{"formula": "beta-NiAl", "case": "(110) facet, 10.1 Å film", "xc": "PBEsol", "surface energy [J/m^2]": 1.82}
{"formula": "chalcopyrite ZnGeAs2", "case": "neutral arsenic vacancy, 32-atom cell, from the pure elements", "xc": "PBE", "E_f [eV]": 1.77}
{"formula": "FeYAsS", "sg": "P4/nmm, #129", "case": "(100) facet, 8.9 Å film", "xc": "PBEsol", "remark": "doubtful: it includes the strain energy of another functional's geometry", "surface energy [J/m^2]": 0.65}
{"formula": "InGaSSe", "sg": "R3m", "case": "sheet, 1 layer", "xc": "HSE06@PBE", "calculated band gap [eV]": 2.13}
{"formula": "AsSbCl3I3", "sg": "P3, #143", "case": "2D sheet, 1 layer", "xc": "r2SCAN+D3(BJ)", "remark": "doubtful", "ionization potential (IP) [eV]": 7.04}
{"formula": "BaNi2As2", "sg": "C2/m", "case": "(001) surface, 11.9 Å film", "xc": "PBE", "density of states within about 0.2 eV of the Fermi energy [states/eV per atom]": 0.677}
{"formula": "zinc-blende GaN", "case": "magnesium substitutional on gallium, 1 in 16", "xc": "PBE+U", "calculated width of the largest electronic gap close to EF [eV]": 1.627, "calculated E_gap (HOMO-LUMO) [eV]": 0.000, "experiment": "undoped GaN (F-43m): band gap = 3.28 eV"}
{"formula": "RuNiGe2", "sg": "P21", "case": "(100) surface, 14.3 Å film", "xc": "PBEsol", "remark": "doubtful: it includes the strain energy of another functional's geometry", "surface energy [J/m^2]": 1.75}
{"formula": "low cristobalite (SiO2)", "case": "(001) facet, 5.3 Å film", "xc": "LDA", "calculated band gap [eV]": 3.40, "experiment": "bulk SiO2 (phase not stated): band gap = 8.8 eV"}
{"formula": "wurtzite MgTe", "case": "indium substitutional on magnesium, 1 in 18", "xc": "mBJ", "remark": "doubtful", "total spin moment ms of the cell [Bohr magnetons]": 0.948}
{"formula": "SrLaI4", "sg": "C2/c", "xc": "PBE", "lattice parameter along the a axis [Å]": 10.36, "lattice parameter b [Å]": 15.05, "c [Å]": 7.574, "density [g/cm^3]": 5.036, "average nearest-neighbor distance [Å]": 3.360, "β (conventional cell) [deg]": 124.9, "experiment": "b = 14.852 Å (single crystal, 293 K, single-crystal X-ray diffraction, on the paper's own axes)"}
{"formula": "Ga3PAs2", "sg": "P3m1, #156", "case": "(11-20) facet, 3.9 Å film", "xc": "PBEsol", "average nearest-neighbor distance [Å]": 2.347, "distance between the top and bottom atomic planes of the slab [Å]": 2.571, "min. internuclear distance [Å]": 2.287}
{"formula": "Pb3SSe2", "sg": "Immm, #71", "case": "(001) facet, 19.6 Å film", "xc": "HSE06@PBE", "remark": "doubtful: the step to a band edge, which was taken from another method's bands, may not hold here", "ionization potential (IP) [eV]": 4.84}
{"formula": "Cd2AsP3", "sg": "C2", "xc": "PBEsol", "transverse sound velocity vt of the polycrystalline aggregate [km s⁻¹]": 2.313, "elastic Debye temperature θD [K]": 272.5}
{"formula": "HfTiSi2", "sg": "Pmc21", "case": "(010) surface, 10.3 Å film", "xc": "PBE", "surface energy [J/m^2]": 2.35}
{"formula": "ordered GeS0.5Se0.5", "sg": "P21/m, #11", "case": "2D sheet, 2 layers", "xc": "rev-vdW-DF2", "average nearest-neighbor distance [Å]": 2.477, "thickness between the outermost atoms [Å]": 8.165, "mean layer spacing [Å]": 5.490}